Simulation summary

Al₆N₂P₃As in P3m1 was studied in hybrid DFT (HSE06), where its E_form equals -0.63 eV per atom. Ba₂Cd₆BiSb in Amm2 was studied in HISS, where its calculated Eg equals 0.00 eV. Within DFT (r2SCAN), NiCu₄ in I4/m (+1.2% (001) biaxial strain) is found to have an average DOS within approximately ±0.2 eV of the Fermi level of 0.410 states/eV per atom, an energy relative to the unstrained structure of 1.451 meV per atom and a mean in-plane stress σ∥ (positive = tensile) of 1.629 GPa. HfAu2 in I4/mmm was studied in DFT (PBEsol), where its ρλ figure of merit for basal-plane transport equals 19.86 10⁻¹⁶ Ω m² and its ρ0 × λ (∥ c) equals 30.95 10⁻¹⁶ Ω m². Within DFT (r2SCAN), Ge₅S₃Te₂ in C2/m is found to have a cell volume per atom of 23.0 Å3/atom. Within PET-MAD-S 1.6 (machine-learned potential), CsAuClF₂ in C2/m is found to have a polycrystalline shear modulus in the Voigt-Reuss-Hill approximation of 4.33 GPa, an E_Hill of 11.64 GPa, a ν_VRH of 0.343, a longitudinal wave velocity of the polycrystalline aggregate of 1.910 km s⁻¹, a vt (polycrystal) of 0.934 km s⁻¹ and an elastic-constant Debye temperature TD of 104.2 K. W₂Ru₂CN in Pm was studied in DFT (PBEsol) (remark: without LO-TO splitting), where its highest Γ-point phonon frequency equals 632 cm⁻¹. Within PET-MAD-S 1.6+D3(BJ) (machine-learned potential), indium monotelluride (InTe) in R3m (-3% (0001) biaxial strain) is found to have a cell volume per atom of 33.8 Å3/atom. In the lab, unstrained InTe (Fm-3m) shows a volume of 29.22 Å³/atom (diffraction). Be₃Mg₂CdSe₆ in C2 was studied in DFT (PBEsol), where its static dielectric constant κ equals 8.8. Within DFT (r2SCAN), LaRhP in P-6m2 is found to have a phonon-limited basal-plane resistivity at room temperature of 50.42 μΩ-cm, a ρc (phonon-limited, 300 K) of 465.7 μΩ-cm, an EPC constant λ of 1.302 and an electronic mean free path ℓ at room temperature of 2.235 nm. In the lab, LaRhP (I41md) shows an electron–phonon coupling constant of 0.52 (by McMillan's formula, review quoting the group's 2014 measurements). Cd₂Zn₃S₃Se₂ in Imm2 (+3% equibiaxial strain in (010), other strain components zero) was studied in DFT (r2SCAN) (remark: without LO-TO splitting), where its highest Γ-point phonon frequency equals 289 cm⁻¹. Within rVV10, Ta2Te in P4/nmm is found to have a cell volume per atom of 22.4 Å3/atom. Within hybrid DFT (HSE06), La₄CuIn in P4/mmm (remark: doubtful: it relaxed to a cell whose proportions differ from the given one's by over 8%; without LO-TO splitting) is found to have a highest Γ-point phonon frequency of 114 cm⁻¹. MoNi₅ in P6̄2m was studied in vdW-DF-cx, where its cell volume per atom equals 11.2 Å3/atom. ZnCd2SeTe2 in P3m1 was studied in DFT (LDA), where its C44 equals 15.09 GPa, its ν_VRH equals 0.354, its longitudinal wave velocity of the polycrystalline aggregate equals 3.479 km s⁻¹, its vt (polycrystal) equals 1.652 km s⁻¹ and its elastic-constant Debye temperature TD equals 179.8 K. Mg2YNi2 in I4/mmm was studied in DFT (LDA) (remark: without LO-TO splitting), where its highest Γ-point phonon frequency equals 363 cm⁻¹.